DFT results

BaMgSi3 [I-4m2] was studied in HISS, where its incompressibility equals 53 GPa.
Within Stillinger-Weber (force field), CdZn$_{2}$SSe$_{2}$ [Cm] is found to have an incompressibility of 70 GPa.
Within PBEsol, Na$_{2}$SrGeBr$_{6}$ [R3] is found to have an incompressibility of 22 GPa.
Within PET-OMat-S (machine-learned potential), Ga$_{2}$Al$_{2}$P$_{3}$Sb [R3m] is found to have an incompressibility of 65 GPa.
Within MACE-MPA-0 (machine-learned potential), La3Y3In3Mg2Al [Imm2] is found to have an incompressibility of 50 GPa.
Within Stillinger-Weber (force field), Cd$_{3}$Hg$_{3}$Se$_{2}$S$_{4}$ [Cm] is found to have an incompressibility of 61 GPa.
WInO$_{4}$ [P2$_{1}$/c] was studied in PBEsol, where its incompressibility equals 182 GPa.
Ca$_{2}$NbN$_{3}$ [C2/c] was studied in PBEsol, where its incompressibility equals 124 GPa.
Within r²SCAN, FeCo4Zn3 [P4/mmm] (remark: doubtful) is found to have an incompressibility of 153 GPa.
Within HSE12s+SOC, RuPtO$_{4}$ [Cmmm] is found to have an incompressibility of 302 GPa.
Ti$_{3}$Se [Cmcm] was studied in PBEsol, where its incompressibility equals 139 GPa.
Within PBEsol, Y$_{6}$Ge$_{3}$Se$_{2}$S [C2/m] is found to have an incompressibility of 75 GPa.
Within rigid-ion Morse (force field), Sr$_{3}$Ti$_{2}$SnO$_{9}$ [P-3m1] is found to have an incompressibility of 164 GPa.
Ti$_{3}$Te$_{5}$Se [P31m] was studied in HSE06+D3(BJ), where its incompressibility equals 43 GPa.
Within PET-MAD-S 1.6 (machine-learned potential), TiNbCN [I-4m2] is found to have an incompressibility of 263 GPa.
Within rVV10, GeNb$_{3}$C$_{3}$Sn [Pmm2] is found to have an incompressibility of 120 GPa.
V$_{5}$W$_{3}$ [Cmmm] was studied in PBEsol, where its incompressibility equals 245 GPa.
Ti$_{3}$Ga$_{5}$ [Pmmm] was studied in MACE-MPA-0 (machine-learned potential), where its incompressibility equals 115 GPa.
Sc4IrPd3 [P4/mmm] was studied in MACE-MPA-0 (machine-learned potential), where its incompressibility equals 114 GPa.
scandium vanadate [Cmcm] was studied in PBEsol, where its incompressibility equals 88 GPa. In experiments on ScVO4 (zircon, I41/amd), the bulk modulus is 178 GPa (300 K, high-pressure powder XRD).
RaCd$_{2}$Sb$_{2}$ [P-3m1] was studied in PBEsol, where its incompressibility equals 41 GPa.
Nb2FePtSn2 [I-42d] was studied in PBEsol, where its incompressibility equals 174 GPa.
Hf$_{2}$Mn$_{3}$Ga [R-3m] was studied in HISS, where its incompressibility equals 161 GPa.
Within HSE03, Ir2ZnAl [P4/mmm] is found to have an incompressibility of 237 GPa.
Within PET-MAD-S 1.6 (machine-learned potential), Be2Sn2P3Bi [C2] is found to have an incompressibility of 66 GPa.
GaAlAs2 [P21/m] was studied in PBEsol, where its incompressibility equals 65 GPa.
BaPd$_{2}$ [P6/mmm] was studied in PBEsol, where its incompressibility equals 64 GPa.
Within PBEsol, CsLaPbF$_{6}$ [P3] is found to have an incompressibility of 53 GPa.
Within rVV10, ZrPt$_{2}$S$_{4}$Se$_{2}$ [Cm] is found to have an incompressibility of 41 GPa.
Within MACE-MPA-0 (machine-learned potential), Ru$_{3}$Ni [Pmm2] is found to have an incompressibility of 297 GPa.
Within LDA, CsMg$_{4}$SbBi$_{2}$ [P4/mmm] is found to have an incompressibility of 25 GPa.
Y$_{2}$CuAgSe$_{4}$ [Cm] was studied in PBEsol, where its incompressibility equals 51 GPa.